{"compound": "CuAlSSe", "space_group": "R3m", "method": "r²SCAN", "remark": "without LO-TO splitting", "highest phonon wavenumber at q = 0 (without LO–TO splitting) [cm-1]": 530}
{"compound": "MoSSe", "space_group": "P63mc", "system": "+2.4% biaxial strain in the (0001) plane, other dimensions held", "method": "GFN1-xTB (tight binding)", "remark": "doubtful: it relaxed to a cell whose proportions differ from the given one's by over 8%; without LO-TO splitting", "highest phonon wavenumber at q = 0 (without LO–TO splitting) [cm-1]": 354, "lab value": "MoSSe (Janus 2H-type monolayer, P3m1): highest zone-centre phonon = 444 cm⁻¹ (monolayer, 10 K, Raman)"}
{"compound": "ZrSiS", "space_group": "P4/nmm", "system": "+1% biaxial strain in the (001) plane", "method": "PBE", "remark": "without LO-TO splitting", "highest phonon wavenumber at q = 0 (without LO–TO splitting) [cm-1]": 332, "lab value": "unstrained ZrSiS (tetragonal PbFCl-type, P4/nmm): highest zone-centre phonon = 347 cm⁻¹ (single crystal, 300 K, Raman spectroscopy)"}
{"compound": "Ge4SeTe3", "space_group": "C2/m", "method": "PET-MAD-S 1.6 (machine-learned potential)", "remark": "without LO-TO splitting", "highest phonon wavenumber at q = 0 (without LO–TO splitting) [cm-1]": 168}